Ni3CuAl6 (P3m1), Au-for-Cu substitution (Au_{Cu}), 1 in 4 by rev-vdW-DF2 => density of states within about 0.4 eV of the Fermi level 0.230 states/eV per atom
TiTa2Mo (Immm), (010) surface, 9.2 Å film by r2SCAN+SOC => surface energy 2.41 J/m2
MgZn2-type ScTc2, Mg-for-Sc substitution (Mg_{Sc}), 1 in 12 by r2SCAN meta-GGA => density of states within about 0.4 eV of the Fermi level 0.815 states/eV per atom
Ti3Ni2Au3 (P-62m), Pt-for-Au substitution (Pt_{Au}), 1 in 9 by rev-vdW-DF2 => density of states within about 0.4 eV of the Fermi level 0.889 states/eV per atom
Hf4GaSi (I422) by DFT (PBEsol) => bulk modulus 137 GPa
Ir2AuZn3 (P4/mmm) by PET-MAD-S 1.6 (machine-learned potential) => shear modulus (Hill average) 69.22 GPa, Young's modulus (Hill average) 183.1 GPa, elastic constant C11 229.1 GPa, elastic constant C12 148.3 GPa, elastic constant C13 133.4 GPa, elastic constant C33 262.6 GPa
HP-clinoenstatite MgSiO3, Sb-for-Si substitution (Sb_{Si}), 1 in 12 by HSE06 hybrid DFT (remark: doubtful: it includes the strain energy of another functional's geometry) => substitution energy 7.01 eV
La3MoW2N6 (C2/m) by r2SCAN meta-GGA => formation energy -1.18 eV/atom
HfV2WN2(110) (P4mm), 4.3 Å film by MS1 (remark: doubtful: it includes the strain energy of another functional's geometry) => surface energy 1.96 J/m2
Sc5Ru4Rh(110) (P4/mmm), 4.5 Å film by DFT (PBEsol) => density of states within about 0.2 eV of the Fermi level 0.837 states/eV per atom
RbNaS (P4/nmm) by r2SCAN meta-GGA => volume 27.7 Å³/atom; vs lab value: volume = 27.78 Å³/atom (diffraction)
Mg3Ag7Ga2 (I4/mmm), neutral vacant Ga site (Va_{Ga}), 24-atom cell by BLYP => density of states within about 0.4 eV of the Fermi level 0.282 states/eV per atom
MnPtCuAl (F-43m) by DFT (PBEsol) (remark: without LO-TO splitting) => highest zone-center phonon frequency 280 cm-1
LaAs2(001) (P21/c), 5.1 Å film by HSE06 hybrid DFT => surface energy 0.97 J/m2
Hf2N(010) (Pnnm), 5.4 Å film by HSE06 hybrid DFT (remark: doubtful: it includes the strain energy of another functional's geometry) => surface energy 2.65 J/m2
Cd2In2O5 (R3m), (11-20) surface, 5.3 Å film by vdW-DF2 (remark: doubtful: it includes the strain energy of another functional's geometry) => surface energy 0.86 J/m2